DFT (LDA) run on TaVO₄ (Cmmm, No. 65), -0.5% equibiaxial strain in (100) finished: magnetization M = 0.33 μB per atom
LDA (VWN) run on ZrCoH₃ (Cmcm, No. 63), AFM, alternating (001) planes finished: magnetization M = 0.00 μB per atom
RPBE run on RuTiSr₂O₆ (P4/mmm, No. 123), -2.25% equibiaxial strain in (001) (remark: doubtful) finished: magnetization M = 0.01 μB per atom
DFT (LDA) run on PdFe (R3̄m, No. 166) finished: magnetization M = 1.61 μB per atom; vs measured: Fe0.5Pd0.5 (alloy, Fm-3m): saturation moment per atom 1.586 μB
DFT (r2SCAN) run on ZnNi₂Rb₃F₉ (P4/mmm, No. 123) finished: magnetization M = 0.00 μB per atom
WC run on Ni (Fm-3m) finished: magnetization M = 0.63 μB per atom; vs measured: saturation moment per atom 0.61 μB (fcc)
hybrid DFT (HSE06) run on BaMnSb2 (I4/mmm) finished: magnetization M = 0.00 μB per atom
DFT (r2SCAN) run on FeVSb (F4̄3m, No. 216), cell parameters taken from NbFeSb finished: magnetization M = 0.00 μB per atom
AM05 run on SnNiLa₂O₆ (P4/mmm, No. 123) finished: magnetization M = 0.04 μB per atom
DFT (PBEsol) run on CoNiCu2 (Imm2), +3% uniaxial strain along [001] finished: magnetization M = 0.48 μB per atom
DFT (PBEsol) run on CrLaGe₃ (P6₃/mmc, No. 194), ferromagnetic finished: magnetization M = 0.26 μB per atom; vs measured: CrLaGe3 (hexagonal, P63/mmc): saturation moment per atom 0.25 μB
DFT (PBEsol) run on VWO₄ (Cmmm, No. 65), ferromagnetic finished: magnetization M = 0.34 μB per atom
DFT (r2SCAN) run on FeMn₂Te₃ (R32, No. 155) finished: magnetization M = 1.84 μB per atom
DFT (r2SCAN) run on Al₂Ni₂BaO₇ (P1̄, No. 2) finished: magnetization M = 0.00 μB per atom
DFT (PBEsol) run on Al₈Fe₄Y (I4/mmm, No. 139), -0.8% equibiaxial strain in (001) finished: magnetization M = 0.38 μB per atom
DFT (PBEsol) run on MnRuNiGe (F-43m), on the lattice of MnCoNiGe finished: magnetization M = 1.01 μB per atom
DFT (PBE) run on Ta3VO8 (Cmmm) finished: magnetization M = 0.27 μB per atom
rev-vdW-DF2 run on VCrAs₂Cl₂ (P6̄m2, No. 187) (remark: doubtful) finished: magnetization M = 0.00 μB per atom
DFT (PBEsol) run on Cr₄FeCdS₈ (F4̄3m, No. 216) (remark: not the ground state) finished: magnetization M = 1.13 μB per atom
DFT (PBEsol) run on PtCoB (Ima2, No. 46) finished: magnetization M = 0.22 μB per atom
rev-vdW-DF2 run on NiAgCo (P3m1, No. 156), uniaxial [0001] strain of -1.5% (remark: doubtful) finished: magnetization M = 0.00 μB per atom
DFT (r2SCAN) run on VNiTl₂O₄ (Imma, No. 74) finished: magnetization M = 0.37 μB per atom
DFT (PBE) run on Mn₂As (P4/nmm, No. 129), AFM, alternating (110) planes finished: magnetization M = 0.43 μB per atom
DFT (PBE) run on NiRh₂Li₂Si₂ (Pbam, No. 55) finished: magnetization M = 0.00 μB per atom